PBE gives Ti₃VO₈ (space group No. 8) a largest on-site spin moment of 0.901 μB.
r2SCAN gives a neutral Al vacancy (next to 3 As and 1 P) in In2Al2P3As (space group R3m) (32-atom cell) a largest on-site spin moment of 0.150 μB.
MS2 gives Hf₂TiVO₈ (space group No. 35) a largest on-site spin moment of 0.958 μB.
PBEsol gives F substituting for O (next to 2 Zr) in HfZrO4 (space group P-4m2) (6.25% F) a largest on-site spin moment of 0.281 μB.
r2SCAN gives N_O (site 1 of 2) in NaO (space group No. 157) (1 out of 18) (remark: doubtful) a largest on-site spin moment of 0.488 μB.
HSE06 predicts that CrOCl (space group No. 59) has a largest on-site spin moment of 2.909 μB.
PBE+U predicts that La₃FeO₆ (space group No. 146) has a largest on-site spin moment of 4.168 μB.
LDA gives an atomically thin sheet of MnNiCl₂I₂ (space group No. 8) (N = 2 layers) a largest on-site spin moment of 4.426 μB.
PBE gives S_I in Na₃Cl₂I (space group No. 164) (1 out of 4) a largest on-site spin moment of 0.374 μB.
PBE gives Mn₂Co₄TlGa (space group No. 166) a largest on-site spin moment of 2.800 μB.
r2SCAN predicts that BaMnO₃ (space group No. 221) has a largest on-site spin moment of 2.399 μB. Experiment gives BaMnO3 (P63/mmc) an ordered moment of 1.31 μB (for Mn, 1.7 K, neutron powder diffraction).
HSE06 predicts that MnHgSeTe (space group No. 156) (remark: not the ground state) has a largest on-site spin moment of 4.463 μB.